Compound & Symmetry & Case & Theory & Remark & Result & experiment \\
\hline
wurtzite BN & - & - & LDA & - & computed lowest direct band-gap energy E$_{dir}$ 8.352 eV & BN (hexagonal layered, P63/mmc): smallest direct gap = 6.36 eV (film, 300 K, photocurrent excitation spectroscopy) \\
zincblende GaP & F$\bar{4}$3m, #216 & at the lattice parameters of AlP & PBE & - & computed lowest direct band-gap energy E$_{dir}$ 1.522 eV & unstrained GaP (F-43m): smallest direct gap = 2.78 eV (298 K, at zone centre) \\
orthorhombic Pt$_3$Ni$_3$Al$_2$ & Pmmm, #47 & +2.4% biaxial strain parallel to (001) & PBE & - & density of electronic states g(E) within roughly 0.2 eV on either side of the Fermi level 0.756 states/eV per atom; spin polarization ratio near the Fermi energy -38.79 %; highest spin magnetic moment among all atomic sites 0.409 Bohr magnetons; E$_{strain}$ 10.17 meV/atom; avg. in-plane stress (+ = tension) 4.972 GPa & - \\
wurtzite GaN & P63mc & +2% biaxial strain in the (0001) plane & PBEsol & - & lattice strain perpendicular to the (0001) planes -0.945 % & - \\
AgAuCd2Sb2 & R3m & - & PBE & - & lattice parameter a 4.723 Å; unit cell dimension c 23.12 Å; density 8.624 g/cc; ⟨d$_{NN}$⟩ 2.888 Å & - \\
tetragonal PbTiO$_3$ & I4/mcm, #140 & pressurized to 16 GPa & BLYP & - & computed lowest direct band-gap energy E$_{dir}$ 1.543 eV & - \\
monoclinic CsK$_4$ & C2/m, #12 & at the lattice parameters of CsRb$_4$ & LDA & - & ⟨d$_{NN}$⟩ 4.550 Å; average K-site bond length (14 nearest neighbors) 5.023 Å & - \\
orthorhombic CsLiTa$_2$O$_6$ & Amm2, #38 & - & MACE-MPA-0+D3(BJ) (machine-learned potential) & - & formation energy -2.71 eV per atom & - \\
orthorhombic TiSiO$_4$ & Cmmm, #65 & uniaxial [100] strain of -1.5% & GW (G0W0@PBE) & - & computed band-gap energy 2.72 eV & - \\
trigonal AlBN$_2$ & P3m1, #156 & - & GW (G0W0@PBE) & - & computed lowest direct band-gap energy E$_{dir}$ 3.824 eV & - \\
cubic CdS & F$\bar{4}$3m, #216 & -3% biaxial strain parallel to (001) & PBE & - & E$_{strain}$ 7.851 meV/atom; avg. in-plane stress (+ = tension) -1.528 GPa & - \\
orthorhombic Pb$_3$Zr$_2$TiO$_9$ & Amm2, #38 & - & r²SCAN & - & cell volume per atom 14.0 A^3/atom & - \\
hexagonal Au$_2$Cu$_2$InAl & P$\bar{6}$m2, #187 & - & PBEsol & doubtful: it includes the strain energy of another functional's geometry & formation energy -0.09 eV per atom & - \\
tetragonal HfSnO$_4$ & P$\bar{4}$m2, #115 & pressurized to 5 GPa & PBE & - & computed band-gap energy 2.08 eV & - \\
InSbTe$_3$ & - & free-standing 2D crystal & LDA & doubtful & VBM depth below vacuum 5.07 eV & - \\
tetragonal CaTl$_2$Si$_2$ & P4mm, #99 & - & PBEsol & doubtful: the k-mesh, or the interpolation on it, may be too coarse & density of electronic states g(E) within roughly 0.2 eV on either side of the Fermi level 0.230 states/eV per atom & - \\